{"formula": "orthorhombic SnS", "sg": "Pnma, orthorhombic", "xc": "r2SCAN", "unit-cell edge length a [Å]": 11.34, "length of lattice vector b [Å]": 3.955, "lattice constant c [Å]": 4.549, "crystal density [g/cm^3]": 4.908, "average nearest-neighbour interatomic distance [Å]": 2.638, "shortest center-to-vertex distance in the S coordination polyhedron [Å]": 2.638, "expt.": "a = 11.4, b = 4.091, c = 4.21 Å (diffraction, on the paper's own axes), density 5.08 g/cm³ (orthorhombic)"}
{"formula": "Sr2NiCuSb2", "sg": "P-6m2", "case": "-2.4% biaxial strain in the (0001) plane", "xc": "r2SCAN", "unit-cell edge length a [Å]": 4.300, "lattice constant c [Å]": 9.342, "crystal density [g/cm^3]": 6.005, "average nearest-neighbour interatomic distance [Å]": 2.783, "shortest center-to-vertex distance in the Cu coordination polyhedron [Å]": 2.483, "d_max from Cu to its first coordination shell [Å]": 2.483}
{"formula": "Ce2FeCo3P4", "sg": "C222", "xc": "PBEsol", "cell volume per atom [A^3/atom]": 13.8}
{"formula": "SiSn", "sg": "P63mc", "case": "+2% biaxial strain in the (0001) plane", "xc": "HSE06", "unit-cell edge length a [Å]": 4.331, "lattice constant c [Å]": 27.56, "crystal density [g/cm^3]": 4.357, "average nearest-neighbour interatomic distance [Å]": 2.609, "shortest center-to-vertex distance in the Sn coordination polyhedron [Å]": 2.604, "d_max from Sn to its first coordination shell [Å]": 2.637}
{"formula": "LiRbK2OI2", "sg": "I4mm, tetragonal", "xc": "PBEsol0", "computed min. direct gap [eV]": 3.676}
{"formula": "CaTa2O6", "sg": "C2/m", "xc": "PBEsol", "ε_s": 13.7, "expt.": "CaTa2O6 (phase not stated): static permittivity 21.2 (ceramic, sintered at 1600 C)"}
{"formula": "YAg", "sg": "Pm-3m", "xc": "mBEEF", "average DOS within approximately ±0.2 eV of the Fermi level [states/eV per atom]": 0.596, "Fermi-surface average of v_F [10⁵ m/s]": 6.128, "direction-averaged Drude plasma frequency [eV]": 5.125, "product of resistivity and electron mean free path, averaged over directions [10⁻¹⁶ Ω m²]": 12.44}
{"formula": "Hf3TiSe5Te3", "sg": "P3m1, trigonal", "xc": "rVV10", "bulk elastic modulus [GPa]": 33}
{"formula": "CdZn3SSe3", "sg": "P3m1, trigonal", "case": "cell parameters taken from MgZn3SSe3", "xc": "PBEsol", "remark": "without LO-TO splitting", "highest phonon wavenumber at q = 0 (without LO–TO splitting) [cm⁻¹]": 320}
{"formula": "ZnRh2", "sg": "Fd-3m", "xc": "PBEsol", "Poisson's ratio ν_H in the Hill approximation": 0.384, "longitudinal sound speed in the polycrystalline material [km/s]": 5.031, "transverse sound velocity v_t of the polycrystalline aggregate [km/s]": 2.180, "elastic Debye temperature θ_D [K]": 298.0}
{"formula": "Ti3S3Se2Te", "sg": "R3, rhombohedral", "xc": "r2SCAN+D3(BJ)", "cell volume per atom [A^3/atom]": 21.5}
{"formula": "Sc6CoNi3Zn2", "sg": "I4mm, tetragonal", "case": "biaxial ε_∥ = +0.8%, (001) plane", "xc": "HSE06", "computed electronic band gap [eV]": 0.00}
{"formula": "Sc3Ag2Al", "sg": "P-3m1, trigonal", "xc": "PBEsol", "cell volume per atom [A^3/atom]": 19.3}
{"formula": "Cs2SrCdBi2", "sg": "P-4m2, tetragonal", "xc": "PBEsol", "heat of formation [eV atom⁻¹]": -0.57}
{"formula": "Ca2YSe3", "sg": "C2/m, monoclinic", "xc": "HSEsol", "computed electronic band gap [eV]": 0.00}
{"formula": "Bi6WO12", "sg": "R-3, rhombohedral", "case": "+3% [1-100]/[11-20] shear strain", "xc": "r2SCAN", "remark": "without LO-TO splitting", "highest phonon wavenumber at q = 0 (without LO–TO splitting) [cm⁻¹]": 814}
{"formula": "PdPt3Sn4", "sg": "Pm, monoclinic", "xc": "PBEsol", "average DOS within approximately ±0.4 eV of the Fermi level [states/eV per atom]": 0.269, "highest zone-center phonon frequency of the computed cell [cm⁻¹]": 194.6, "alloy formation enthalpy from the Pnma parent compounds PdSn and PtSn [meV per atom]": -7.645}
{"formula": "Ti5Mo3", "sg": "Im-3m, cubic", "xc": "PBEsol", "remark": "without LO-TO splitting", "highest phonon wavenumber at q = 0 (without LO–TO splitting) [cm⁻¹]": 268}
{"formula": "CaZrIr2", "sg": "P4/mmm", "xc": "MACE-MPA-0 (machine-learned potential)", "lowest zone-center optical phonon frequency (negative if imaginary) [cm⁻¹]": 76.57}
{"formula": "MgLuAlO4", "sg": "Imma, orthorhombic", "case": "-1% uniaxial deformation along [010]", "xc": "r2SCAN", "unit-cell edge length a [Å]": 5.970, "length of lattice vector b [Å]": 6.211, "lattice constant c [Å]": 8.650, "crystal density [g/cm^3]": 6.010, "average nearest-neighbour interatomic distance [Å]": 1.984, "shortest center-to-vertex distance in the Al coordination polyhedron [Å]": 1.919}
{"formula": "BiInSb2S6", "sg": "R3m, rhombohedral", "xc": "rVV10", "computed electronic band gap [eV]": 0.51}
{"formula": "InGaAs2O8", "sg": "C2, monoclinic", "xc": "PBEsol", "remark": "doubtful: two programs disagree under PBEsol", "Poisson's ratio ν_H in the Hill approximation": 0.119}
{"formula": "CaY3", "sg": "P4/mmm, tetragonal", "xc": "HISS", "average DOS within approximately ±0.2 eV of the Fermi level [states/eV per atom]": 1.278, "Fermi-surface average of v_F [10⁵ m/s]": 2.169}
{"formula": "Sr2CuO3", "sg": "Immm, orthorhombic", "xc": "PBEsol+DMFT", "maximum dynamically screened moment of a d shell in the paramagnetic state [μB]": 0.138, "max. instantaneous d moment [μB]": 0.760, "m*/m_band": 1.609}